Simulation summary

| formula | space group | system | experiment | functional | result |
|---|---|---|---|---|---|
| WRh₃ | Pmmn | - | - | SevenNet-l3i5 (machine-learned potential) | incompressibility 261 GPa |
| Sc5MnCu4 | P4/mmm | (110) surface, 9.0 Å film | - | r²SCAN+rVV10 | DOS within ~0.2 eV of EF 0.904 states/eV per atom; spin polarization P close to the Fermi level -9.74 %; highest spin magnetic moment among all atomic sites 3.849 Bohr magnetons |
| TiCrN | P4/nmm | neutral nitrogen vacancy defect (VN), supercell of 24 atoms | - | r²SCAN+rVV10 | DOS within ~0.4 eV of EF 0.520 states/eV per atom |
| Bi₂Se₂Te | R3m | 2D form, 3-layer stack | bulk Bi2Se2Te (alloy, R-3m): band gap 0.25 eV (ARPES at 10-80 K) | GW (G0W0 from PBEsol) | calculated band gap Eg 0.38 eV |